Computed values

| Formula | Space group | Case | Functional | Remark | Calculated smallest valence-to-conduction band gap at the same k-point [eV] | experiment |
|---|---|---|---|---|---|---|
| tetragonal lead silicide PbSi9 | I-4 | [110]–[001] shear strain: +5.4% | WC | doubtful: the gap is so narrow that the bands may be crossed or inverted | 0.704 | - |
| orthorhombic zinc metasilicate | Ibam | [001] axis strained uniaxially by +1.2% | HSE06@PBE | - | 5.415 | - |
| SnHf3SSe7 | - | sheet | GGA-PBE | - | 0.900 | - |
| GaAlN2 | Pm | -2.4% biaxial strain in the (010) plane | HSE06@PBE | - | 4.469 | - |
| alarsite (aluminum arsenate) | - | (0001) plane strained biaxially by +1% | HSE03 | - | 5.458 | - |
| tetragonal indium aluminum nitride InAl2N3 | I-4m2 | - | PBEsol+D3(BJ) | - | 1.926 | - |
| rhombohedral lanthanum lutetium oxide | R-3c | - | GGA-PBE | - | 3.918 | LaLuO3 (perovskite, Pnma): optical gap 5.6 eV |
| alpha-silicon nitride | - | -1.5% [0001] uniaxial strain, lateral dimensions fixed | HSE06@PBE | - | 6.046 | unstrained Si3N4 (P31c): optical gap 5.6 eV (powder, diffuse reflectance edge) |